Computed values

crystal	space group	case	experiment	theory	theoretical band gap [eV]
cubic Sr2AlVO6	Fm-3m	at the lattice parameters of Sr2AlTaO6	-	HSE06 hybrid DFT	2.50
monoclinic YScGa2N4	C2/m	-	-	N12-SX	2.68
wurtzite-derived Mg2PN3	-	-	band gap 5.0 eV (powder, diffuse reflectance)	DD-r²SCANH	6.12
trigonal Ag2GeSTe2	P3m1	-	-	HSE06 hybrid DFT	0.00
triclinic BiSb3S4Br4	P1	-	-	r²SCAN+D3(BJ)	1.71
trigonal PdAgNiSn2	P3m1	-	-	HISS	0.00
tetragonal Nb2Pd	P4/nmm	external pressure of 2 GPa	-	HSE06 hybrid DFT	0.00
tetragonal Pt3Ni2Au	P4/mmm	external pressure of 7.5 GPa	-	HISS	0.00